First-principles data

Pt2Al3 (P-3m1), (0001) surface, 5.2 Å film by DFT (PBE) => mean distance to the nearest neighbour 2.569 Å, distance between the film's outermost nuclei 3.383 Å, shortest distance between two atoms 2.551 Å
monoclinic Hf2SSe3 (C2/m), 2D slab, 3 layers by HSE06@PBE => ionization potential 6.05 eV
tetragonal Ga4AlP5(1 0 0) (I-4), 8.7 Å film by PET-OMAD-S (machine-learned potential) => surface energy 1.22 J/m²
titania-II, Ga atom occupying a Ti lattice site (GaTi), 6.25% Ga by DFT (PBE) => theoretical widest gap near the Fermi level 2.524 eV, theoretical gap between filled and empty levels 0.000 eV [lab value: TiO2 (Pbcn): optical gap 3.18 eV (nanostructure, roughly, taken as an indirect gap, at an unstated temperature, by EELS and diffuse reflectance, on a nanocrystalline powder)]
orthorhombic Bi2PCl2I (Pmn21) by PBE+D3(BJ) => bulk modulus 20 GPa
Sc4CdPb (P-6m2), (11-20) surface, 10.0 Å film by DFT (PBEsol) => mean distance to the nearest neighbour 2.954 Å, distance between the film's outermost nuclei 7.856 Å, shortest distance between two atoms 2.823 Å
rhombohedral InGaSSe (R3m), 2D slab, 2 layers by PET-OMat-S+D3(BJ) (machine-learned potential) => cleavage energy 0.29 J/m²
rhombohedral FeF3 (R-3c), O substituting for F, 1 in 24 by r2SCAN meta-GGA (remark: not the ground state) => substitution energy 2.95 eV
In4Ga4P2SbAs5 (Fmm2) by DFT (PBE) => theoretical band gap 0.00 eV
orthorhombic MgZnGe4O10 (Amm2), neutral Zn antisite on the Ge site (ZnGe) (site 2 of 2), 48-atom cell by r2SCAN+D3(BJ)-ATM => net spin moment of the cell 2 μB, largest spin moment on one atom 0.328 μB
rhombohedral Al2CS (R3m), As atom occupying a C lattice site (AsC), under -2% of biaxial strain in the (0001) plane (on the ordered crystal's own axes), 1 in 7 by DFT-LDA (remark: doubtful) => net spin moment of the cell 0.003 μB, largest spin moment on one atom 0.000 μB
AgCuIn4 (I422), (100) surface, 6.8 Å film by DFT (PBE) => work function 3.91 eV
ThScAs2 (P4/mmm) by r2SCAN meta-GGA (remark: doubtful) => density of states within about 0.4 eV of the Fermi level 0.463 states/eV per atom
cubic Sc6In2CN (Fm-3m) by DFT (PBE) => density 4.754 g/cm³, mean distance to the nearest neighbour 2.439 Å, lattice constant a 9.021 Å, mean distance from N to its 6 nearest neighbours 2.250 Å, mean distance from C to its 6 nearest neighbours 2.261 Å
InAlSe2, 2D slab by DFT (PBE) (remark: doubtful) => ionization potential 5.70 eV
triclinic SiGe (P1), neutral Li at an interstitial site (Li_i), 32-atom cell by GFN1-xTB (tight binding) => theoretical widest gap near the Fermi level 0.203 eV, theoretical gap between filled and empty levels 0.000 eV [lab value: Si0.5Ge0.5 (alloy, amorphous): optical gap 1.43 eV (film, hydrogenated a-Si,Ge:H, about 50 at.% Ge, magnetron sputtered, Tauc plot)]